| formula | space group | case | functional | remark | result | measured |
|---|---|---|---|---|---|---|
| C12H14N2O2Te4 | P21/c, monoclinic | - | DSH+SOC | - | calculated smallest direct gap 1.955 eV | - |
| Ti2Br5Cl | Amm2 | - | HSE06+D3(BJ) | doubtful: a missing or small moment may come from starting with too little spin, or none | calculated smallest direct gap 1.571 eV | - |
| K2Pt4SeS5 | Cm | - | GW (G₀W₀@HSE06) | - | calculated smallest direct gap 2.440 eV | - |
| Sr2Sn | Pnma | - | MS2 | - | calculated smallest direct gap 0.359 eV | - |
| SnPb7Se4Te4 | Pm | -0.8% biaxial strain in the (010) plane | HSE06 hybrid DFT | - | calculated smallest direct gap 0.673 eV | - |
| Ag1 F3 Li2 | P-3m1, trigonal | at 4.5 GPa | HSE06 hybrid DFT | - | calculated smallest direct gap 4.396 eV; hole mass (harmonic mean over directions) 2.542 m_e; median energy of the optical transitions 13.72 eV | - |
| Ag1 Hg2 In1 S2 Se2 | P1, triclinic | - | B1WC | - | calculated smallest direct gap 0.621 eV | - |
| La1 N2 O1 Ta1 | P3221, trigonal | - | HLE17 | - | calculated smallest direct gap 1.503 eV | La1 N2 O1 Ta1 (alloy, Imma): band gap 2.0 eV (optical measurement) |